Calculated properties

We ran PBEsol on CaCuOS (space group #47) and found that its mean Fermi velocity is 6.299 10⁵ m/s. When orthorhombic BaI2 (space group #62) is calculated with PBE0@PBE, the computed smallest direct gap is 5.210 eV. We ran PW91 on ZrFe6Si6 (space group P6/mmm) (remark: not the ground state) and found that its density of states within about 0.4 eV of the Fermi level is 0.821 states/eV per atom, its spin polarisation near the Fermi level is -36.03 % and its largest spin moment on one atom is 1.345 μB. We ran LDA on ordered GeS0.125Se0.5Te0.375 (space group #6) (+4.5% [010] uniaxial strain) and found that its hole mass (harmonic mean over directions) is 0.417 m_e. We ran PET-OMat-S (machine-learned potential) on O9PbSn3Sr2 (space group #123) (at a pressure of 4 GPa) and found that its volume is 13.6 Å³ per atom. We ran PW91 on O6SnSr2Zr (space group #83) and found that its mean electron effective mass is 0.44 electron masses. When HgMgNaNd (space group #216) is calculated with PBEsol (remark: not the ground state), the net magnetic moment is 1.03 μB per atom. When HfS2Se2W (space group #156) is calculated with PBE+D3(BJ), the lattice constant a is 3.386 Å, the lattice constant c is 24.82 Å, the density is 7.877 g/cm³, the mean distance to the nearest neighbour is 2.521 Å, the shortest distance from Hf to its first shell of neighbours is 2.504 Å and the longest distance from Hf to its first shell of neighbours is 2.648 Å. We ran PBEsol on MnO6SiSr2 (space group #164) (remark: not the ground state; doubtful) and found that its hole mass (harmonic mean over directions) is 1.651 m_e. We ran LDA on GeSc2SeTe3 (space group Imm2) and found that its lattice constant a is 5.647 Å, its lattice constant b is 5.735 Å, its lattice constant c is 11.10 Å, its density is 5.766 g/cm³, its mean distance to the nearest neighbour is 2.728 Å and its shortest distance from Ge to its first shell of neighbours is 2.568 Å. We ran LDA on a sheet of MoTe2 and found that its computed smallest direct gap is 1.057 eV. When Cl3P3Sb2V2 (space group #25) is calculated with AM05, the volume is 22.0 Å³ per atom. When CeO2 (space group #141) is calculated with LDA, the lowest optical phonon at the zone centre (negative if imaginary) is 111.1 cm⁻¹ and the mean electronic relative permittivity is 5.773. In the lab, CeO2 (Fm-3m) shows an electronic permittivity of 5.31 (single crystal, transmissivity and reflectivity). When rock-salt SnSe (space group Fm-3m) is calculated with PBEsol, the volume is 26.4 Å³ per atom. Measurements on it find a volume of 27.27 Å³/atom (diffraction). We ran PBE on Al2LaLuO6 (space group #121) and found that its lattice constant a is 5.288 Å, its lattice constant c is 7.544 Å, its density is 7.303 g/cm³ and its mean distance to the nearest neighbour is 1.999 Å. We ran PBEsol on ordered Mg0.5Cd0.5S (space group #156) (ε = -3% along [11-20], all other strain components zero) and found that its mean distance to the nearest neighbour is 2.444 Å, its shortest distance from Cd to its first shell of neighbours is 2.492 Å and its longest distance from Cd to its first shell of neighbours is 2.504 Å. We ran PBEsol on CsCl-type AgLi (remark: without LO-TO splitting) and found that its highest zone-center phonon frequency is 340 cm⁻¹. We ran rev-vdW-DF2 on HfGe4SiN8 (space group C2/m) and found that its hole mass (harmonic mean over directions) is 0.398 m_e. When CoFeNi2 (space group #25) ((001) plane strained biaxially by -3%) is calculated with MEAM (force field), the energy relative to the unstrained cell is 19.86 meV/atom and the mean in-plane stress, positive in tension is -9.822 GPa. We ran r2SCAN on Zr2CIn MAX phase (space group P63/mmc) and found that its density of states within about 0.2 eV of the Fermi level is 0.259 states/eV per atom, its shear modulus (Hill average) is 89.81 GPa, its Young's modulus (Hill average) is 217.9 GPa, its elastic constant C11 is 264.4 GPa, its elastic constant C12 is 65.85 GPa and its elastic constant C13 is 61.79 GPa. When a 2D slab of SeTeTi is calculated with PBE, the ionization potential is 5.48 eV. We ran PBE on GeSn3C6 (space group Cm) and found that its formation energy is 0.76 eV per atom. When CSi (space group #187) is calculated with LDA, the density of states within about 0.2 eV of the Fermi level is 0.288 states/eV per atom and the mean Fermi velocity is 10.69 10⁵ m/s. When SiTe2 (space group #72) is calculated with r2SCAN+rVV10, the lowest optical phonon at the zone centre (negative if imaginary) is 44.53 cm⁻¹. When MnO4OsSr (space group #107) is calculated with PBEsol, the density of states within about 0.2 eV of the Fermi level is 0.391 states/eV per atom, the spin polarisation near the Fermi level is -6.64 % and the largest spin moment on one atom is 3.783 μB. We ran MACE-MPA-0 (machine-learned potential) on Al2GaO6Y (space group #155) (R32 ordering, 100% unlike pairs) and found that its formation energy is -2.85 eV per atom. When Ta3Mo5Si8 (space group Pmm2) is calculated with PBEsol, the density of states within about 0.4 eV of the Fermi level is 0.515 states/eV per atom. When stannite CdCu2Se4Sn (+1% [110] uniaxial strain) is calculated with HSE06, the computed band gap is 0.60 eV. As measured, unstrained CdCu2Se4Sn (I-42m) has a band gap of 0.9 eV. We ran PBEsol on BiS3Sb (space group #9) and found that its hole mass (harmonic mean over directions) is 0.650 m_e. We ran LDA on GeHfO4 (space group #30) (remark: doubtful: it relaxed to a cell whose proportions differ from the given one's by over 8%) and found that its mean electron effective mass is 0.91 electron masses. We ran PW91 on ordered Cd0.4Mg0.6S0.8Te0.2 (space group #160) and found that its hole mass (harmonic mean over directions) is 0.321 m_e. When CrFe4Li3O8 (space group #12) is calculated with r2SCAN, the largest spin moment on one atom is 3.980 μB.